Calculated properties

trigonal ordered HgS₀.₁₂₅Se₀.₈₇₅ in P3m1, using the Cd₈SSe₇ cell parameters
functional: r²SCAN
avg. NN distance rNN: 2.636 angstrom
average nearest-neighbor distance at the 4-coordinate Hg site: 2.645 angstrom

cubic CaIn in Pm-3m, using the CaLi cell parameters
functional: HSE12s+SOC
calculated bandgap energy: 0.0 eV

PdNiGe2 in P21/m
functional: PBEsol+DMFT
calculated bandgap energy: 0.0 eV

KAu2P in I-42d, +0.75% biaxial strain in the (001) plane
functional: HSE06
remark: doubtful
average volume per atom: 32 Å³/atom

monoclinic Ba₂CaB₂Se₆ in C2/m
functional: LDA
reciprocal of the direction-averaged inverse hole effective mass: 0.526 m_0

V3NbAl2N2 in P3m1
functional: r²SCAN
reflectance at 589 nm: 45.66 %
real refractive index (589 nm): 3.722
extinction coefficient at 589 nm: 2.258
real refractive index (193 nm): 1.714
extinction coefficient at 193 nm: 2.490

PbSnSTe in P2/m
functional: PET-OMAD-S (machine-learned potential)
G_VRH: 23.72 GPa
Hill Young's modulus EH: 60.87 GPa
νH: 0.283
polycrystalline longitudinal sound velocity: 3.318 km s⁻¹
S-wave velocity of the polycrystalline material: 1.826 km s⁻¹
Debye characteristic temperature from elastic data: 198.8 K

monoclinic CoTeI in P2₁/m
functional: r²SCAN+rVV10
lattice parameter a: 6.285 angstrom
lattice constant b: 3.742 angstrom
cell length c: 6.657 angstrom
density: 6.652 g/cm^3
avg. NN distance rNN: 2.555 angstrom
lattice parameter β (conventional cell): 91.57 deg

trigonal MnFe₃Al₂ in P-3m1
functional: SevenNet-l3i5 (machine-learned potential)
lowest ω_opt(Γ) (< 0 if imaginary): 100.3 1/cm

triclinic MnFeCo₃Ni₂Pd in P-1
functional: HSE06
average DOS within approximately ±0.4 eV of the Fermi level: 0.260 states/eV per atom
degree of spin polarisation around EF: -23.20 %
largest local magnetic moment (spin contribution): 4.018 μ_B

cubic YB₆ in Pm-3m
functional: SevenNet-l3i5 (machine-learned potential)
bulk modulus B0: 175 GPa
measured: bulk modulus 165.9 GPa (cubic CaB6-type, 300 K, synchrotron X-ray diffraction in diamond anvil cell)

cubic Mn₃Sn in Pm-3n, using the V₃Sn cell parameters
functional: mTASK
net magnetization: 2.9 Bohr magnetons per atom

rhombohedral TlAu₂BiCl₆ in R-3
functional: HSE06
remark: doubtful: it relaxed to a cell whose proportions differ from the given one's by over 8%
calculated bandgap energy: 3.4 eV

tetragonal RuIn₃ in P4₂/mnm
functional: BEEF-vdW
calculated minimum direct energy gap: 0.581 eV

rhombohedral Ti₂Ta₅ in R-3m
functional: LDA
average DOS within approximately ±0.2 eV of the Fermi level: 1.685 states/eV per atom

Sc2Co2Al in Immm
functional: PET-OMat-S (machine-learned potential)
lowest ω_opt(Γ) (< 0 if imaginary): 150.4 1/cm

monoclinic Pd₄Au₂Ag₃ in C2/m
functional: r²SCAN
lattice parameter a: 8.801 angstrom
lattice constant b: 4.084 angstrom
cell length c: 8.454 angstrom
density: 13.02 g/cm^3
avg. NN distance rNN: 2.805 angstrom
lattice parameter β (conventional cell): 106.3 deg

cubic MgNi₂Sb in Fm-3m
functional: PET-OMat-S (machine-learned potential)
ΔEf: -0.2 eV atom⁻¹

orthorhombic YCoIr₄ in Cmmm, pressurized to 10 GPa
functional: PBEsol
average DOS within approximately ±0.2 eV of the Fermi level: 1.271 states/eV per atom

orthorhombic PbGe₂SSe₂ in Imm2, pressurized to 6 GPa
functional: WC
reflectance at 589 nm: 61.35 %
extinction coefficient at 589 nm: 3.784
real refractive index (193 nm): 1.168
extinction coefficient at 193 nm: 1.793

trigonal ordered Cs₀.₅K₂.₅Sb in P3m1
functional: r²SCAN
G_VRH: 6.18 GPa
Hill Young's modulus EH: 15.91 GPa
elastic stiffness coefficient c11: 23.54 GPa
elastic stiffness coefficient c12: 10.52 GPa
elastic stiffness coefficient c13: 4.87 GPa

hexagonal La₅Sn₃ in P6₃/mcm
functional: PBEsol
average DOS within approximately ±0.4 eV of the Fermi level: 1.146 states/eV per atom

tetragonal ordered In₀.₇₅Ga₀.₂₅Sb in I-42m
functional: SCAN
remark: doubtful: it includes the strain energy of another functional's geometry
ΔEf: -0.2 eV atom⁻¹

VNbWRu3 in P4mm, -0.8% biaxial strain in the (001) plane
functional: PET-MAD-S 1.6 (machine-learned potential)
elastic strain energy: 2.213 meV/atom
mean in-plane stress σ∥ (positive = tensile): -3.026 GPa

tetragonal BaCo₆As₂ in P4/mmm
functional: SevenNet-0 (machine-learned potential)
average volume per atom: 16 Å³/atom

monoclinic Al₅N₃As₂ in Cm
functional: r²SCAN
average distance from the Al site to its first coordination shell: 1.962 angstrom

rhombohedral Zr₂IrRu₃ in R-3m, using the Zr₂IrCo₃ cell parameters
functional: PBEsol
average DOS within approximately ±0.2 eV of the Fermi level: 0.946 states/eV per atom

hexagonal TaCoIr in P6₃/mmc
functional: LDA
average DOS within approximately ±0.2 eV of the Fermi level: 0.731 states/eV per atom

cubic IrSn₂ in Fm-3m
functional: PBEsol
average DOS within approximately ±0.2 eV of the Fermi level: 0.448 states/eV per atom
mean carrier speed at the Fermi energy: 7.419 10⁵ m/s

hexagonal LuIrAl in P-62m, biaxial ε∥ = -2.4%, (0001) plane
functional: r²SCAN
lattice parameter a: 6.760 angstrom
cell length c: 4.105 angstrom
density: 12.09 g/cm^3
avg. NN distance rNN: 2.680 angstrom
shortest Ir nearest-neighbour distance: 2.615 angstrom
longest Ir bond length in the first coordination shell: 2.891 angstrom

monoclinic AgCu₂Ga₅ in Cm, using the AgCu₂Al₅ cell parameters
functional: r²SCAN
average DOS within approximately ±0.2 eV of the Fermi level: 0.289 states/eV per atom

orthorhombic SbGaS₂Se in Cmc2₁
functional: MACE-MPA-0+D3(BJ) (machine-learned potential)
lowest ω_opt(Γ) (< 0 if imaginary): 14.40 1/cm